Calculated properties

## chalcopyrite magnesium silicon arsenide
PBEsol results
K_0: 63 GPa

## RuCoSi2 (P4/mmm)
PBE results
K_0: 229 GPa

## titanium trisulfide (TiS3) (P21/m, no. 11)
PET-OMat-S+D3(BJ) (machine-learned potential) results
K_0: 45 GPa

## MnMgO2 (P3m1, no. 156)
PET-OMat-S (machine-learned potential) results
remark: not the ground state
K_0: 107 GPa

## CsCdI3 (Pm-3m)
r2SCAN results
K_0: 22 GPa

## ZnCd5S5Se (P31m, no. 157)
Stillinger-Weber (force field) results
K_0: 64 GPa

## Sc2InGaS6 (P-6m2)
MACE-MPA-0 (machine-learned potential) results
K_0: 77 GPa

## Hg4Mg2S3Te3 (P3m1, no. 156)
PET-MAD-S 1.6 (machine-learned potential) results
K_0: 46 GPa

## InYN2 (P4/mmm, no. 123), P = 3 GPa
LDA results
K_0: 191 GPa

## AlHf3C (Pm-3m, no. 221)
SevenNet-0 (machine-learned potential) results
K_0: 130 GPa

## TiSiC2 (P3m1, no. 156)
PET-OMat-S+D3(BJ) (machine-learned potential) results
K_0: 183 GPa

## potassium trifluorostannate(II) (KSnF3) (Pm-3m, no. 221)
PBEsol results
K_0: 44 GPa

## Pt2CoCu9 (P4/mmm)
EAM (force field) results
K_0: 152 GPa

## LuSi2TaO8 (I-4m2, no. 119)
LDA results
K_0: 239 GPa

## ZnCuY (Imm2, no. 44)
PET-OMat-S (machine-learned potential) results
K_0: 69 GPa

## TaPbSbO6 (F-43m, no. 216)
SevenNet-0+D3(BJ) (machine-learned potential) results
K_0: 187 GPa

## ordered AlP0.2As0.6Sb0.2 (Cm, no. 8)
PET-MAD-S 1.6 (machine-learned potential) results
K_0: 65 GPa

## FeV6Ge (Pm-3, no. 200)
MACE-MPA-0 (machine-learned potential) results
K_0: 159 GPa

## rock-salt silver fluoride (Fm-3m, no. 225)
PET-OMat-S (machine-learned potential) results
K_0: 57 GPa
experimental value: bulk modulus = 61 GPa (6-coordinated)

## B2 AlPd (Pm-3m, no. 221)
r2SCAN results
K_0: 173 GPa

## CrWO6 (P4/mmm, no. 123)
MACE-MPA-0 (machine-learned potential) results
K_0: 136 GPa

## rock-salt vanadium nitride (Fm-3m, no. 225)
PBEsol results
K_0: 347 GPa
experimental value: VN (Fm-3m): bulk modulus = 267.7 GPa (film, from elastic constants measured by line-focus acoustic microscopy)

## V4C3Si (P63/mmc, no. 194)
PBEsol results
K_0: 258 GPa

## NbHf (P21/m, no. 11)
vdW-DF results
K_0: 126 GPa